First-principles data

Calculations on Ge1 O8 Si1 Sn2 [I-4] with r2SCAN meta-GGA yield a theoretical band-gap energy of 2.4 eV.

With HSE06 hybrid DFT, we obtain for Nb11 Ti1 [Cmmm] a theoretical band-gap energy of 0.0 eV.

Calculations on K1 La2 Nb1 O6 [C2/m] with r2SCAN meta-GGA yield a theoretical band-gap energy of 4.2 eV.

As measured, NaBiW2O8 (alloy, I41/a) has a band gap of 3.5 eV (300 K, optical transmission). Calculations on NaBiW2O8 [C2/m] with sX-LDA yield a theoretical band-gap energy of 3.9 eV.

With SOGGA, we obtain for Mo4 Nb3 Ta3 W4 [Amm2] (ordered Amm2 structure with 33% unlike-atom pairs) a theoretical band-gap energy of 0.0 eV.

Calculations on SrPbSn2O6 [I-42m] (+1.5% biaxial strain in the (100) plane) with HSE06 hybrid DFT yield a theoretical band-gap energy of 2.8 eV.

Calculations on Hf2MnNi2 [Immm] with PBEsol+DMFT yield a theoretical band-gap energy of 0.0 eV.

With DD-RSH-CAM, we obtain for Al6 Ga1 N8 Sc1 [P3m1] (uniaxial [0001] strain of +1.2%) a theoretical band-gap energy of 4.7 eV.

Calculations on Hf2 O1 Ti1 [Cc] with optB86b-vdW yield a theoretical band-gap energy of 0.0 eV.

Calculations on Ag2HgSiSTe3 [Cm] with r2SCAN meta-GGA yield a theoretical band-gap energy of 0.6 eV.

With DFT (PBEsol), we obtain for Hg3ZnS2Se2 [P3m1] (+1% uniaxial strain along [1-100]) a theoretical band-gap energy of 0.0 eV.

With HSE06 hybrid DFT, we obtain for Zn8S5Se2Te [P3m1] (+0.75% biaxial strain in the (0001) plane) a theoretical band-gap energy of 1.2 eV.

With HSE06 hybrid DFT, we obtain for Co2 Si2 Y1 [I4/mmm] (under an applied pressure of 20 GPa) a theoretical band-gap energy of 0.0 eV.

Experimentally, SiC (P63mc) has a band gap of 3.3 eV (2H, indirect). Calculations on 2H-SiC [P63mc] with HSE06@PBE yield a theoretical band-gap energy of 3.2 eV.

Experimentally, unstrained GaSb (F-43m) has a band gap of 0.8 eV (80 K, optical absorption edge). With LDA+SOC, we obtain for GaSb (gallium antimonide) ((001) plane strained biaxially by -2.4%) a theoretical band-gap energy of 0.0 eV.

With HSE12s, we obtain for Cs3 F2 H4 K3 [C2] a theoretical band-gap energy of 4.0 eV.

With HSE06 hybrid DFT, we obtain for N3 W2 Zr2 [C2/m] (uniaxial [100] strain of -1.6%) a theoretical band-gap energy of 0.0 eV.

Calculations on Al1 Li1 Se4 Zn2 [I-4] (lattice parameters set to LiCd₂AlSe₄ values) with sX-LDA yield a theoretical band-gap energy of 2.4 eV.

Calculations on Al4 As4 S1 Zn1 [R3m] (ε_biax = -3.6% in the (0001) plane, all other strains zero) with HSE06 hybrid DFT yield a theoretical band-gap energy of 1.8 eV.

Calculations on Ga1 O5 Sr1 Ta1 [C2/c] (uniaxial [010] strain of -0.75%) with HSE06 hybrid DFT yield a theoretical band-gap energy of 5.2 eV.

With DFT-LDA, we obtain for As4 Ge1 Mg1 Si1 Zn1 [I-4] (+2.4% strain along the [110] axis, no transverse cell relaxation) a theoretical band-gap energy of 0.6 eV.

Calculations on Ir2 Ti2 Y1 [I4/mmm] with HSE06 hybrid DFT yield a theoretical band-gap energy of 0.0 eV.

Calculations on P1 Si1 Ti1 [P4/nmm] (uniaxial [110] strain of +0.5%) with r2SCAN meta-GGA yield a theoretical band-gap energy of 0.0 eV.

With HSE06+D3, we obtain for C26H16O2 [P21/c] a theoretical band-gap energy of 2.6 eV.